Computed values

Compound, Space group, System, Functional, Remark, Result, experimental value
IrClBr3, Cc, -, r2SCAN+D3(BJ), -, crystallographic density D_x 5.893 g/cc; mean nearest-neighbor separation 2.389 Å; unit-cell edge length a 7.199 Å; b 14.15 Å; c-axis lattice parameter 6.293 Å; angle β between the conventional lattice vectors a and c 124.7 degrees, -
ZnGa2SSe3, P1, -, HSE06, -, calculated VBM–CBM gap 2.70 eV, -
RbLi2Sb, R3m, -, HSE06, -, calculated VBM–CBM gap 0.88 eV, -
ZrPt2SSe5, P3m1, -, LDA, doubtful: it includes the strain energy of another functional's geometry, formation energy from the elements -0.72 eV per atom, -
Rb2NaInF6, I4/m, +1.2% biaxial strain in the (110) plane, PBEsol, without LO-TO splitting, highest-frequency Γ mode without LO–TO splitting 490 cm^-1, -
Al3Rh2, P-3m1, -, HSE06, without LO-TO splitting, highest-frequency Γ mode without LO–TO splitting 348 cm^-1, -
CdZnSSe, P3m1, -0.8% biaxial strain in the (0001) plane, SCAN0, -, calculated minimum direct energy gap 3.111 eV, "Cd0.5Zn0.5S0.5Se0.5 (wurtzite, P63mc): band gap 2.43 eV (film, 300 K, optical transmission)"
Fr2Ga2P2O, C2/m, on the lattice of Fr2Ga2As2O, r2SCAN, -, minimum optical phonon frequency ω_min at the Γ point (imaginary modes negative) 35.55 cm^-1, -
Pb3Si4Ge, Pm, -, HSE06, -, atomic volume 27.1 A^3/atom, -
WSTe, P-3m1, -, LDA (VWN), -, calculated VBM–CBM gap 0.27 eV, -
Zr3TiFe2Al6, R3m, -, PET-OMat-S (machine-learned potential), -, Hill-averaged shear modulus G_H 68.97 GPa; E_Hill 173.3 GPa; ω_max(Γ) of the simulation cell 463.3 cm^-1; ΔE_mix vs. R-3m Zr2FeAl3 and R-3m Ti2FeAl3 4.616 meV per atom; VRH Poisson's ratio 0.256; longitudinal sound speed in the polycrystalline material 6.487 km s⁻¹, -
LiNbO3, P4mm, -, r2SCAN, -, crystallographic density D_x 3.910 g/cc; mean nearest-neighbor separation 1.922 Å; unit-cell edge length a 3.896 Å; c-axis lattice parameter 4.136 Å; mean bond length between the Li site and its 12 nearest neighbours 2.693 Å, LiNbO3 (R3c): density 4.64 g/cm³ (298 K)
SrCaPBr, R3m, -, PBEsol, -, formation energy from the elements -1.63 eV per atom, -
In2Se5, I4/m, -, r2SCAN, -, formation energy from the elements -0.44 eV per atom, -
MgLaSn, P63/mmc, -, SevenNet-0 (machine-learned potential), -, formation energy from the elements -0.60 eV per atom, -
In2AlN3, P3m1, -3% biaxial strain in the (0001) plane, PET-MAD-S 1.6 (machine-learned potential), -, atomic volume 13.2 A^3/atom, -
In2Ga2NAs3, P3m1, -, PBEsol, -, density of states within about 0.2 eV of the Fermi energy 0.165 states/eV per atom, -
Mg3Pt2In, P4/mmm, -, PBEsol, -, bulk modulus K 80 GPa, -
NiPdGaAl, F-43m, -, optB88-vdW, -, atomic volume 13.5 A^3/atom, -
Ba2LuPO6, Fm-3m, +1.6% biaxial strain in the (001) plane, PBEsol+D3(BJ), -, calculated VBM–CBM gap 4.38 eV, -
RbLaTl2Br6, R3, -, MACE-MPA-0 (machine-learned potential), -, atomic volume 44.7 A^3/atom, -
alpha-titanium, -, -0.5% uniaxial strain along [11-20], GFN1-xTB (tight binding), -, minimum optical phonon frequency ω_min at the Γ point (imaginary modes negative) 151.4 cm^-1, -
Bi2Sb2S3Te3, R-3m, +2.25% shear strain between [1-100] and [0001], LDA, -, calculated VBM–CBM gap 0.00 eV, -
Cs3AuSeS, R3c, -, PBEsol, -, single-crystal elastic constant C13 12.41 GPa; single-crystal elastic constant C33 25.95 GPa; single-crystal elastic constant C44 5.11 GPa; VRH Poisson's ratio 0.353; longitudinal sound speed in the polycrystalline material 2.220 km s⁻¹; shear sound speed (polycrystalline) 1.058 km s⁻¹, -